Compound, Space group, Case, Functional, Remark, Result, measured
CInTi2, P63/mmc, -, r2SCAN+rVV10, -, shear modulus G 109 GPa; Young modulus 260 GPa, -
CeO4Th, P4/nmm, -, r2SCAN meta-GGA, -, net spin moment 0.0 Bohr magnetons per atom, -
Al2CaSc5, Amm2, -, DFT (PBE), -, largest local moment 0.11 μB; volume magnetization μ0M 0.05 T; absolute DOS spin polarization at EF 22 %; energy gain of the FM state over the most stable alternative spin configuration 1 meV per magnetic atom, -
AuCs2NiO4, C2/m, -, r2SCAN+U, the magnetic order is undecided, net spin moment 0.1 Bohr magnetons per atom, -
LiMnFeO3, C222, -, r2SCAN+U, -, formation energy per atom -1.9 eV per atom, -
BaLiSb, P-6m2, -, HSEsol, -, calculated band-gap energy 1.1 eV, -
B4CoY, Cmcm, -, r2SCAN meta-GGA, -, formation energy per atom -0.5 eV per atom, -
BeMnSi, Imm2, NSP calculation, r2SCAN meta-GGA, -, compression modulus 204 GPa, -
Cu2O7V2, Fdd2, "bands: r2scan, kelvin: 600", r2SCAN+DMFT on the frontier bands at 600 K, -, instantaneous on-site magnetic moment along a single axis from dynamical mean-field theory applied to the frontier bands 1 μB, -
FeLaN2, P3121, -, r2SCAN meta-GGA, -, formation energy per atom -1.0 eV per atom, -
β-Br2Pt, -, -, r2SCAN+rVV10, -, net spin moment 0.0 Bohr magnetons per atom, -
BaCaHf2O6, I-42m, -, r2SCAN meta-GGA, -, mass per unit volume 7.63 g/cm3; formation energy with respect to competing phases 52 meV atom⁻¹; atomization energy per atom 6.99 eV per atom, -
CsRbCr2F6, I422, -, r2SCAN+U, -, formation energy per atom -2.9 eV per atom, -
AuTm, Cmcm, -, DFT (PBE), 4f moments left out, net spin moment 0.0 Bohr magnetons per atom, -
LiCaSb, Pnma, -, r2SCAN meta-GGA, -, mass per unit volume 3.80 g/cm3; formation energy with respect to competing phases -94 meV atom⁻¹; atomization energy per atom 3.18 eV per atom, -
Co2RuPd2, I4/mmm, -, r2SCAN meta-GGA, -, formation energy per atom 0.1 eV per atom, -
CaFeOS, P63mc, -, r2SCAN meta-GGA, -, largest local moment 2.95 μB; volume magnetization μ0M 0.00 T; energy gain of the FM state over the most stable alternative spin configuration -57 meV per magnetic atom, -
AcNaO6Tc2, Cmcm, -, r2SCAN+rVV10, -, formation energy per atom -2.3 eV per atom, -
CaNi2Pb, P4mm, -, PBEsol+Gutzwiller, -, ratio of the Gutzwiller effective mass to the band mass 1.05; T-linear electronic heat capacity coefficient per formula unit within the Gutzwiller approximation (GA) 5.7 mJ/(mol K²); r.m.s. on-site magnetic moment per Cartesian component at the largest-moment site (Gutzwiller method) 0.88 μB, -
Cs2O, Pnma, -, r2SCAN meta-GGA, -, formation energy per atom -1.1 eV per atom, "Cs2O (R-3m): formation enthalpy = -345.9 kJ/mol (298 K, thermochemical tables)"
HfLa2O5, C2/c, -, r2SCAN meta-GGA, -, formation energy per atom -3.7 eV per atom, -
AlGaTi6, P-6m2, -, DFT (PBE), -, net spin moment 0.0 Bohr magnetons per atom, -
MgAg2Zn, Fm-3m, -, DFT (PBE), -, mass per unit volume 7.39 g/cm3; formation energy with respect to competing phases -11 meV atom⁻¹; atomization energy per atom 2.08 eV per atom; D(EF) 0.27 per eV per atom, -
LiLuO2, P3m1, -, PBE0, -, calculated Eg^dir 6.57 eV; mass per unit volume 7.10 g/cm3, -
Al3GaO6, P2, -, DFT (PBE), -, net spin moment 0.0 Bohr magnetons per atom, -
BHf, Cmcm, -, DFT (PBE), -, formation energy per atom -0.7 eV per atom, BHf (phase not stated): formation enthalpy = -47 kcal/mol (298 K)
Br7PdSi, P-1, -, HSE06 hybrid DFT, -, calculated Eg^dir 1.13 eV, -
B8ReW, Pmmm, -, r2SCAN meta-GGA, -, mass per unit volume 8.98 g/cm3; formation energy with respect to competing phases 150 meV atom⁻¹; atomization energy per atom 6.62 eV per atom; D(EF) 0.14 per eV per atom, -
Be2CrO3, P42/mmc, -, r2SCAN+U, -, largest local moment 2.79 μB; volume magnetization μ0M 0.00 T; energy gain of the FM state over the most stable alternative spin configuration -457 meV per magnetic atom, -
Ag2S, P21/c, -, DFT (PBEsol), -, net spin moment 0.0 Bohr magnetons per atom, -
Cl2O2Ta, Cccm, -, HSE06 hybrid DFT, -, calculated band-gap energy 2.3 eV, -
LiOsMoO6, P42nm, -, r2SCAN meta-GGA, -, largest local moment 1.02 μB; volume magnetization μ0M 0.00 T; energy gain of the FM state over the most stable alternative spin configuration -167 meV per magnetic atom, -